Computed values

| Formula | Symmetry | Case | experiment | Theory | Remark | Result |
|---|---|---|---|---|---|---|
| Ga2AlSb3 | Cmc21 | - | - | HSE06 | - | theoretical bandgap 1.01 eV |
| orthorhombic FeBa2O3 | Immm | - | - | r2SCAN | doubtful; without LO-TO splitting | highest phonon wavenumber at q = 0 (without LO–TO splitting) 429 cm^-1 |
| cubic AgPt7 | Fm-3m | - | - | PBEsol | - | bulk elastic modulus 266 GPa |
| Pb4Ge3Sn | Cm | - | - | HSE06 | - | theoretical bandgap 0.00 eV |
| tetragonal TaRuVO6 | P4_2nm | - | - | r2SCAN | doubtful | ΔHf -2.34 eV atom⁻¹ |
| tetragonal SnAg2MgS4 | P-42m | -2% equibiaxial strain in (001) | - | HSE06 | without LO-TO splitting | highest phonon wavenumber at q = 0 (without LO–TO splitting) 359 cm^-1 |
| orthorhombic TiO2 | Pmn2_1 | same cell size and shape as HfO2 | unstrained TiO2 (I41/amd): band gap 3.17 eV (powder, 295 K, diffuse reflectance) | RS-DDH | - | theoretical bandgap 3.17 eV |
| trigonal PdV2AsS4 | P-3m1 | - | - | PBEsol | - | average DOS within approximately ±0.2 eV of the Fermi level 0.465 states/eV per atom; VRH shear modulus G 44.29 GPa; VRH Young's modulus 117.2 GPa; C11 169.5 GPa; C12 58.73 GPa; C13 58.20 GPa |